Q: What does DFT-PBEsol give for Ag5 Cl2 P1 S4 (Amm2) ((010) in-plane biaxial strain of +1.6%)?
A: The calculated E_g is 1.13 eV.
In the lab, unstrained Ag5 Cl2 P1 S4 (Amm2) shows an optical gap of 2.71 eV (at room temperature, by diffuse reflectance).

Task: estimate the PBE+U result for Ir1 O6 Sr2 Ti1 (P4/mbm).
Answer: calculated E_g 0.00 eV

Task: estimate the HSE06@PBE result for Cd1 Mg5 Te6 (C2) (uniaxial strain ε = +2% along [010]).
Answer: calculated E_g 0.92 eV

Task: estimate the r2SCAN+rVV10 result for IrTe2 (P-3m1) (+2% biaxial strain in the (0001) plane).
Answer: calculated E_g 0.00 eV
As measured, unstrained IrTe2 (C2/m) has a band gap of 0 eV (a metal, no gap).

Q: What does PBE0@PBE give for Bi1 Na1 O6 Sn2 (P4mm) (3 GPa)?
A: The calculated E_g is 4.04 eV.

Q: What does PBEsol+U give for H1 Mn1 O2 (Pmn2_1) (remark: not the ground state)?
A: The calculated E_g is 0.53 eV.

Task: estimate the DFT (LDA) result for VMoSSeTe2 (P3m1) (at 0.5 GPa).
Answer: calculated E_g 0.00 eV

Q: What does DFT (r2SCAN) give for rhombohedral perovskite CsGeCl3 (+1.5% biaxial strain in (0001), no Poisson relaxation)?
A: The calculated E_g is 2.61 eV.

Task: estimate the PBE+D4 result for ordered Cd0.5Zn0.5Se (P-4m2).
Answer: calculated E_g 0.80 eV
Measurements on Cd0.5Zn0.5Se (alloy, F-43m) find a band gap of 2.1 eV (experimental value quoted from Adachi's 2009 compilation).

Task: estimate the WC result for As3 Ga1 In3 Sb1 (Pm) ((001) in-plane biaxial strain of -1.5%).
Answer: calculated E_g 0.00 eV

Q: What does hybrid DFT (HSE06) give for 6H-SiC?
A: The calculated E_g is 2.93 eV.
As measured, SiC (P63mc) has a band gap of 2.86 eV (6H, 300 K).

Task: estimate the vdW-DF2 result for Tl2SbBi (P4/mmm) (at 6 GPa).
Answer: calculated E_g 0.00 eV

Q: What does PBE0@PBE give for Al2 La1 O6 Y1 (I-42m)?
A: The calculated E_g is 6.17 eV.

Task: estimate the PBE+D3(BJ) result for Al1 Ba2 Nb1 O6 (Fm-3m).
Answer: calculated E_g 3.07 eV

Q: What does DFT-PBEsol give for ordered ZnS0.5Se0.5 (P3m1) (2 GPa)?
A: The calculated E_g is 1.51 eV.

Q: What does HSE06@PBE give for Cs2SnI6 (Fm-3m) (-2% uniaxial strain along [111])?
A: The calculated E_g is 0.92 eV.

Q: What does revPBE give for Al4 Ga1 In7 N12 (P3m1)?
A: The calculated E_g is 0.53 eV.

Task: estimate the GW (G0W0@PBE) result for Al1 As2 Ga5 P4 (Cm).
Answer: calculated E_g 2.02 eV

Q: What does HSE06@PBE give for Al6 N8 Sn1 Zn1 (Pm)?
A: The calculated E_g is 3.60 eV.

Q: What does GFN1-xTB (tight binding) give for Ge3Si (Cm) (+4.5% shear strain between [001] and [010])?
A: The calculated E_g is 0.00 eV.

Task: estimate the hybrid DFT (HSE06) result for MgZnSe2 (P3m1) (+0.8% biaxial strain in the (0001) plane).
Answer: calculated E_g 2.58 eV

Q: What does r2SCAN+D3(BJ) give for Nb1 S4 Te4 W3 (Pm) ((010) in-plane biaxial strain of -1.2%)?
A: The calculated E_g is 0.00 eV.

Q: What does HSE06@PBE give for I6 K1 Pt1 Rb1 (F-43m) (uniaxial strain ε = -0.75% along [111])?
A: The calculated E_g is 0.92 eV.

Q: What does vdW-DF-C09 give for Ba3 Si4 (P4_2/mnm)?
A: The calculated E_g is 0.00 eV.

Task: estimate the GW (G0W0@PBE) result for Li3As (P63/mmc).
Answer: calculated E_g 1.30 eV

Task: estimate the WC result for Bi2 Pt1 (P31m) ((0001) in-plane biaxial strain of -1%).
Answer: calculated E_g 0.00 eV
In the lab, unstrained Bi2 Pt1 (trigonal layered, P31m) shows a band gap of 0 eV (metallic, no gap).

Q: What does PBE0 give for Bi3Sb5 (R3m) (+1.5% biaxial strain in the (0001) plane) (remark: doubtful: the k-points may have missed a band edge, or a crossing of bands)?
A: The calculated E_g is 0.95 eV.

Q: What does hybrid DFT (HSE06) give for a sheet of Sn4S2SeTe?
A: The calculated E_g is 1.10 eV.

Q: What does DFT-PBE give for ordered Sn0.75Si0.25O2 (R-3)?
A: The calculated E_g is 0.98 eV.

Q: What does B3LYP+D3(BJ) give for Ga1 O3 Sc1 (R32)?
A: The calculated E_g is 5.72 eV.

Q: What does DFT (LDA) give for a sheet of AsTeCl?
A: The calculated E_g is 1.24 eV.

Task: estimate the DFT-PBEsol result for CuAl3 (C2/m) (+2.4% uniaxial strain along [100]).
Answer: calculated E_g 0.00 eV